DFT results

LuOF [P4/nmm] by hybrid DFT (HSE06) => computed energy band gap 6.2 eV
UFe₂SiC [Cmcm] by hybrid DFT (HSE06) => computed energy band gap 0.0 eV
wurtzite-derived CdGeN₂ by r2SCANh => computed energy band gap 2.2 eV
Mg₂AlSbO₆ [R3] by hybrid DFT (HSE06) => computed energy band gap 5.5 eV
YNiF5 [C2/c] by DFT (r2SCAN) => computed energy band gap 3.3 eV
Ba5Mo3S11 [Aem2] by r2SCAN+rVV10 => computed energy band gap 0.7 eV
sodalite-type SiO₂ by DFT (r2SCAN) => computed energy band gap 6.2 eV; vs lab value: SiO2 (quartz, P3121): band gap 9.0 eV (approximate)
SiC [R-3m] by hybrid DFT (HSE06) => computed energy band gap 1.8 eV; vs lab value: SiC (8-layer polytype, P63mc): band gap 2.8 eV (optical)
SiOSe [Pnma] by rev-vdW-DF2 => computed energy band gap 2.8 eV
ordered Sn₀.₅Ge₀.₅Se [R3m] by r2SCAN+rVV10 => computed energy band gap 0.3 eV
Nb₅AlSb₃ [P6₃/mcm] by DFT (r2SCAN) => computed energy band gap 0.0 eV
ZrW₃Zn [P4/nmm] by DFT (r2SCAN) => computed energy band gap 0.0 eV
Ba₂GaTaO₆ [Fm3̄m] by hybrid DFT (HSE06) => computed energy band gap 5.5 eV
InNbO₃ [P2₁/c] by hybrid DFT (HSE06) => computed energy band gap 0.8 eV
Sn₂GeO₆ [P4₂/mnm] by hybrid DFT (HSE06) => computed energy band gap 2.9 eV
Zr₃Pt [P4₂/nbc], spin-unpolarized by DFT (r2SCAN) => computed energy band gap 0.0 eV
LiW3O9F [Cc] by hybrid DFT (HSE06) => computed energy band gap 3.7 eV
VSbO₃ [Pnma] by r2SCAN+rVV10 => computed energy band gap 0.0 eV
MnCo3 [Fm-3m] by DFT (r2SCAN) => computed energy band gap 0.0 eV
Rb₆SbTe₅O₁₁F₇ [P1̄] by hybrid DFT (HSE06) => computed energy band gap 4.9 eV
TlReO₄ [I4₁/amd] by hybrid DFT (HSE06) => computed energy band gap 4.3 eV
AgAlGeS4 [I-4] by hybrid DFT (HSE06) => computed energy band gap 3.4 eV
Cd(SH)Br [P6₃mc] by hybrid DFT (HSE06) => computed energy band gap 3.6 eV
CaAg₂SiO₄ [P2₁3] by hybrid DFT (HSE06) => computed energy band gap 1.9 eV
HgCdTa2O7 [Imma] by hybrid DFT (HSE06) => computed energy band gap 2.7 eV
CsInHfBr₆ [F4̄3m] by r2SCAN+rVV10 => computed energy band gap 3.5 eV
Zn9Ge8Ta2O30 [R3] by DFT (r2SCAN) => computed energy band gap 3.3 eV
PbBe₂BPO₇ [Pc] by G0W0 with spin-orbit coupling => computed energy band gap 6.0 eV
CsLa₂AgTe₄ [Cmcm] by hybrid DFT (HSE06) => computed energy band gap 1.6 eV
Na₃TaO₄ [I4̄3m] by hybrid DFT (HSE06) => computed energy band gap 6.4 eV
MgTe [F-43m] by hybrid DFT (HSE06) => computed energy band gap 3.3 eV; vs lab value: band gap 3.4 eV (zincblende, direct, low temperature)
NaSc₇V₇O₂₈(ClO₄) [Fmm2] by hybrid DFT (HSE06) => computed energy band gap 4.4 eV